CsIO3 [R3m, No. 160] / r2SCAN / calculated energy gap 3.53 eV [experimental value: band gap 4.2 eV (powder)]
pyrite-type ZnS2 / vdW-DF-cx / lattice constant a 5.914 Å [experimental value: a = 5.954 Å]